DFT results

Formula & Symmetry & System & Theory & Remark & Result & measured \\
\hline
PrAgGe & P6_3mc & - & DFT (PBE) & 4f moments left out & net magnetic moment μ 0.00 μB per atom & - \\
(H2S2)(Br2) & P-1 & - & r2SCAN+D4 & - & enthalpy of formation -0.08 eV atom⁻¹ & - \\
TbNiGa2 & Cmmm & - & DFT (PBE) & - & volume 18.3 Å3/atom & - \\
Cr2BPS6 & R3 & - & DFT (PBE) & - & mass per unit volume 2.74 g cm⁻³; energy relative to the most stable decomposition products -46 meV/atom; E_coh per atom 4.22 eV atom⁻¹ & - \\
cobaltous chromate & I-4 & - & r2SCAN+U & - & mass per unit volume 2.42 g cm⁻³; energy relative to the most stable decomposition products 82 meV/atom & CoCrO4 (phase not stated): density 4 g/cm³ (298 K) \\
TlPd2S3 & P-3m1 & - & DFT (PBE) & - & enthalpy of formation -0.38 eV atom⁻¹ & - \\
Co3Ni & P6_3/mmc & transition: Curie & PBE linear response & - & Weiss temperature from linear-response exchange parameters 1993 K; spin-wave bandwidth (linear response) 819 meV & - \\
SbSeOF7 & P2_1/m & - & r2SCAN+D4 & - & net magnetic moment μ 0.00 μB per atom & - \\
CsTaSe5 & C2221 & no spin & r2SCAN+rVV10 & - & mass per unit volume 5.35 g cm⁻³; E_coh per atom 3.97 eV atom⁻¹ & - \\
(POCl3)(PO2Cl3) & P1 & - & r2SCAN+D4 & - & mass per unit volume 1.99 g cm⁻³; energy relative to the most stable decomposition products 108 meV/atom & - \\
Cs3NiO2(O2)2 & P-1 & - & DFT (r2SCAN) & - & mass per unit volume 4.07 g cm⁻³; energy relative to the most stable decomposition products 29 meV/atom; E_coh per atom 3.44 eV atom⁻¹ & - \\
Fe2Co & I4/mcm & - & DFT (PBE) & - & net magnetic moment μ 2.27 μB per atom & - \\
Ag2S4O13 & C2 & - & hybrid DFT (HSE06) & - & calculated smallest direct band-gap energy Eg,dir 5.19 eV & - \\
HSi2O3Cl & Cm & - & optB86b-vdW & - & enthalpy of formation -2.07 eV atom⁻¹ & - \\
SrRuO4 & I4_1/a & - & DFT (PBE) & - & enthalpy of formation -1.64 eV atom⁻¹ & - \\
LiNi3AlO5 & Cm & - & DFT (r2SCAN) & - & mass per unit volume 5.57 g cm⁻³; energy relative to the most stable decomposition products 35 meV/atom; E_coh per atom 5.19 eV atom⁻¹ & - \\
HgC2H6 & P21/c & - & r2SCAN+D4 & - & Raman shift of the strongest line above 50 cm⁻¹ 512 cm⁻¹; scattering efficiency S of the strongest band at Raman shifts above 50 cm⁻¹ 572.9 10⁻⁹ per cm and steradian; total Raman efficiency S_tot for shifts above 50 cm⁻¹ without LO lines 2136.9 10⁻⁹ per cm and steradian; integrated intensity of the strongest Raman peak relative to the total above 50 cm⁻¹ (LO modes excluded) 27 %; maximum zone-center phonon frequency without the nonanalytic correction 3119 cm⁻¹ & - \\
Cs2Ag2HfTe4 & C222 & - & hybrid DFT (HSE06) & - & calculated smallest direct band-gap energy Eg,dir 2.56 eV & - \\
K4ZnP2 & R-3m & - & LAK & - & volume 34.1 Å3/atom & volume 34.53 Å³/atom (diffraction) \\
lutetium oxide chloride & P4/nmm & - & hybrid DFT (HSE06) & - & calculated smallest direct band-gap energy Eg,dir 6.58 eV & - \\
Bi2MnFeO6 & C2/m & - & r2SCAN+U & - & net magnetic moment μ 0.00 μB per atom & - \\
CaAu6Si2 & I4/mmm & - & DFT (r2SCAN) & - & mass per unit volume 12.87 g cm⁻³; energy relative to the most stable decomposition products -26 meV/atom; E_coh per atom 3.87 eV atom⁻¹; DOS(EF) 0.31 per eV per atom & - \\
Y3CI3 & P-31m & - & DFT (r2SCAN) & - & volume 30.6 Å3/atom & - \\
thallous tungstate & Fdd2 & - & DFT (PBE) & - & volume 22.6 Å3/atom & - \\